Computed values

We ran LAK on AuSb (P63/mmc) and found that its volume is 25.5 Å³ per atom. We ran DFT-HSE06 on double perovskite barium indium tantalate and found that its theoretical smallest direct gap is 5.969 eV. We ran PET-OMAD-S (machine-learned potential) on MgO₄Sc₂ (Imma, #74) and found that its bulk modulus is 154 GPa. We ran GFN1-xTB (tight binding) on AlB₃N₄ (P-43m, #215) (-1.5% uniaxial strain along [111]) and found that its volume is 7.2 Å³ per atom. When AgI₂Tl (I4/mcm, #140) (at 2 GPa) is calculated with PET-OMat-S (machine-learned potential), the volume is 32.3 Å³ per atom. Experimentally, AgI2Tl (I4/mcm) at ambient pressure has a volume of 33.30 Å³/atom (diffraction). We ran HISS on Br₂ClI₃Rb₂Zr (Cm, #8) (+1% uniaxial strain along [001]) and found that its theoretical band gap is 3.34 eV. When B₂Ba₂MgO₆ (C2/m, #12) is calculated with DFT-PBEsol, the mean distance from the Ba site to its 9 nearest neighbours is 2.795 Å. When Ta2MoCr (Fm-3m) is calculated with DFT-PBEsol, the density of states within about 0.2 eV of the Fermi level is 0.819 states/eV per atom, the mean Fermi velocity is 5.699 10⁵ m/s, the shear modulus (Hill average) is 75.92 GPa, the Young's modulus (Hill average) is 206.0 GPa, the elastic constant C11 is 390.3 GPa and the elastic constant C12 is 163.9 GPa. When Cd₂SeTe (P4/nmm, #129) is calculated with WC, the volume is 24.7 Å³ per atom. When Ti3Te4 (R-3m) is calculated with rVV10 (remark: without LO-TO splitting), the highest zone-center phonon is 222 cm⁻¹. When Ba2ScBiO6 (R-3) (+2% biaxial strain in the (0001) plane) is calculated with SevenNet-0 (machine-learned potential), the volume is 15.8 Å³ per atom. When GePb₅Te₆ (C2/m, #12) is calculated with DFT-r2SCAN, the volume is 33.5 Å³ per atom.